Simulation summary

DFT-PBEsol predicts that Pb2HfTiO6 in Pmm2 (remark: doubtful) has an electron effective mass m* of 1.04 m_e.
DFT-PBEsol gives Rb2CaH4 in I4/mmm an electron effective mass m* of 0.75 m_e.
DFT-PBE predicts that hafnium titanate (HfTiO4) in Pmn21 (remark: doubtful) has an electron effective mass m* of 1.70 m_e.
DFT-r2SCAN gives TaNb4CrN6 in P3m1 a theoretical band gap of 0.00 eV.
GW (G0W0 from PBEsol) gives wurtzite aluminum phosphide in P63mc a theoretical direct gap E_g,dir of 3.284 eV. As measured, AlP (phase not stated) has a smallest direct gap of 3.62 eV (77 K).
rev-vdW-DF2 predicts that SnGeS2 in Pmn21 has a unit-cell parameter a of 3.850 Å, a b lattice parameter of 10.89 Å, a cell parameter along the c axis of 4.323 Å, a mass density of 4.679 g/cm^3, an average nearest-neighbor distance of 2.556 Å and a shortest Sn–neighbor distance in the first coordination shell of 2.661 Å.
DFT-PBEsol predicts that a two-dimensional (2D) nanosheet of TiSn2S6 has a unit-cell parameter a of 3.551 Å, a b lattice parameter of 18.70 Å, an average nearest-neighbor distance of 2.490 Å and a z_max − z_min of the atomic positions of 2.961 Å.
DFT-r2SCAN predicts that θ-CuGa2 (-1.5% (001) biaxial strain) (remark: without LO-TO splitting) has a highest optical phonon frequency at Γ of 249 cm⁻¹.
DFT-PBE gives a sheet of WHfTe4 (+0.5% biaxial strain in its plane) a theoretical band gap of 0.00 eV.
DFT-PBEsol predicts that Hf2ZrCN2 in I4/mmm has a D(E) averaged from about 0.2 eV below to about 0.2 eV above E_F of 0.235 states/eV per atom, a polarization-averaged intraband plasma energy of 6.536 eV, an intraband plasma frequency ω_p (E ∥ ab) of 7.296 eV, a c-axis Drude plasma frequency of 4.656 eV, a directionally averaged resistivity–mean free path product of 10.50 10⁻¹⁶ Ω m² and a ρλ perpendicular to the c-axis of 8.577 10⁻¹⁶ Ω m².
MACE-MPA-0 (machine-learned potential) predicts that Ca2TiReO6 in Fm-3m has a heat of formation of -2.66 eV per atom.
PW91 predicts that PdAl2 in Fm-3m has a D(E) averaged from about 0.2 eV below to about 0.2 eV above E_F of 0.391 states/eV per atom and a ⟨v_F⟩ of 10.50 10⁵ m/s.
PBE+D3 predicts that CuAu-type InGaP2 has a theoretical band gap of 0.87 eV. As measured, InGaP2 (phase not stated) has a band gap of 1.86 eV (lattice-matched to GaAs; varies with ordering).
DFT-PBEsol predicts that WMoGe2Si2 in Cm (-1.2% (010) biaxial strain) has a cell volume per atom of 13.9 Å³ per atom.
optB88-vdW gives GaFeO3 in R32 (remark: not the ground state) a maximum site-projected spin moment of 4.066 Bohr magnetons. Experimentally, GaFeO3 (Pna21) has an ordered moment of 4.5 μB (for Fe, Fe2 site).
PBE+D3(BJ) predicts that TiIrBr6 in C2 has a cell volume per atom of 26.4 Å³ per atom.